First-principles data

compound; space group; case; functional; formation energy [eV per atom]; measured
corundum-type Ti2O3; R-3c; -; GGA-PBEsol; -3.01; formation enthalpy -1537 kJ/mol, or -3.186 eV/atom (corundum)
C14 YOs2; P63/mmc; -; RPBE; -0.29; formation enthalpy -74.4 kJ/mol, or -0.257 eV/atom (powder, direct synthesis calorimetry at 1473 K)
Sr(NO₃)₂; #205; -; GGA-PBE; -1.11; formation enthalpy -233.8 kcal/mol, or -1.1265 eV/atom (298 K)
Ti₂SnC MAX phase; -; -; PBE+D3; -0.78; -
tetragonal KO2; I4/mmm; on the r2SCAN structure; RPA; -0.95; formation enthalpy -284.9 kJ/mol (298.15 K, National Bureau of Standards evaluation of measured thermochemical data)
BaMnO₃; #186; -; PBE+U; -2.40; -
rhombohedral KIO3; R3m; -; r2SCAN+rVV10, corrected for spin-orbit coupling; -1.03; KIO3 (monoclinic): formation enthalpy -500 kJ/mol
C14 CaMg₂; -; -; r2SCAN meta-GGA; -0.13; formation enthalpy -40.2 kJ/mol (Laves phase, 298 K, Sn solution calorimetry)